DFT results

CaPt₃Ge (No. 99) by r²SCAN+rVV10 → Drude plasma frequency for E ∥ a 4.21 eV, unscreened plasma frequency along b 4.21 eV, plasma frequency for light polarized along c 5.15 eV, largest plasma energy ħω_p along any direction 5.15 eV
Ruddlesden–Popper Ba₃Sn₂O₇ by r2SCAN → density 6.81 g/cm^3, signed distance to the hull of all other phases (positive above) -1 meV atom⁻¹, atomisation energy per atom 5.26 eV/atom
Al4C2SeS (I-4) by full matrix elements in PBEsol, on HSE06's bands → electron mobility calculated with full electron–phonon matrix elements 500 cm²/Vs, μp (full-matrix-element calculation) 68 cm²/Vs
PaHfCo₂ (No. 11) by r²SCAN, for the best-conducting or the mean polarisation (remark: above a zero of ε1 at 0.59 eV that is too damped to count) → ħω_p of the lowest plasmon (most conductive polarisation or polarisation average) 16.10 eV
CdSiN₂ (No. 122), (1 0 1) slab by r2SCAN → surface formation energy 2.03 J/m2
pseudobrookite Sc₂TiO₅, temperature: 300 by HSE06 → lattice part of the thermal conductivity parallel to c at room temperature (Boltzmann transport theory, HSE06 hybrid DFT) 9.74 W/m·K
TiSnS2 (R-3m), (01-18) surface by r2SCAN → work function 4.58 eV
Mn₃O₅(OH) (No. 8), (2 0 1̄) slab by r2SCAN (remark: may be polar) → surface formation energy 0.87 J/m2
Ti₃NbIn₂C₂ (No. 156), (101̄1) slab by r2SCAN → surface formation energy 2.04 J/m2
Y2Bi (P4/nmm) by r²SCAN+rVV10 → formation energy from the elements -0.79 eV/atom
ThTa₂O₇ (No. 12), (2 0 1̄) slab by r2SCAN → VBM depth below vacuum 7.38 eV
RhSbS (No. 198) by r2SCAN → electronic part of the relative permittivity at the r²SCAN level 17.66
SrCaSn (No. 62), (2 1 0) slab by r²SCAN+rVV10 → surface formation energy 0.82 J/m2
Cr2GaC (P63/mmc), (10-10) surface by r2SCAN → work function 4.50 eV
InGeTe (No. 166) by r²SCAN+rVV10 → mean free path above which phonons carry half of the heat at room temperature (Boltzmann transport, r²SCAN) 85.8 nm, relative weight of four-phonon processes in the scattering of heat-conducting phonons at room temperature (r2SCAN Boltzmann transport) 17.0 %
Ba₇Mo₄O₁₉ (No. 12) by r²SCANh → computed band gap 3.35 eV
Zr₂SeS₂ (No. 12) by r2SCAN → second-largest principal plasma energy ħω_p as a fraction of the largest 0.91, α_sol (flat surface) 56 %, T_vis (daylight, 200 nm thick film) 0.00 %, plasmonic figure of merit −ε′/ε″ at 555 nm 0.00, reflectivity at 555 nm 24 %, reflectivity difference ΔR between polarisations at λ = 555 nm 10 points
WRh (No. 51), (1 0 0) slab by PBEsol → work function 4.96 eV
alpha-LiGaO₂ (No. 166), (101̄7) slab by r2SCAN → surface formation energy 1.01 J/m2
Al₅As₃S₃ (No. 8), temperature: 300, grain: 20 by Boltzmann equation in r²SCAN → average lattice thermal conductivity at room temperature from the Boltzmann transport equation with r2SCAN 20.62 W/m·K, minimum principal component of κph(300 K) from the BTE at the r²SCAN level 18.19 W/m·K, ratio of maximum to minimum directional lattice thermal conductivity at room temperature from the Boltzmann transport equation with the r2SCAN functional 1.24, average relative linewidth ⟨Γ/ω⟩ at room temperature from the r2SCAN phonon Boltzmann equation 0.48 %, Wigner coherence term as a fraction of the total lattice thermal conductivity at room temperature (r2SCAN, Boltzmann transport) 0.40 %, direction-averaged κL (r2SCAN, 300 K, 20 nm grains) 3.39 W/m·K
VW₂Mo₂ (No. 12), (4 0 1̄) slab by r2SCAN → work function 4.68 eV
AgZn₂InTe₄ (No. 82) by HSE06 → computed band gap 1.34 eV
Y6CoNi (Pmc21) by r2SCAN → density 5.13 g/cm^3, signed distance to the hull of all other phases (positive above) 17 meV atom⁻¹, atomisation energy per atom 4.38 eV/atom, density of states at the Fermi level 0.85 per eV per atom
Rb₂Zn₅As₄ (No. 63) by r²SCAN+rVV10 → average volume per atom 21.7 Å³/atom; vs lab value: volume = 22.12 Å³/atom (173 K, diffraction)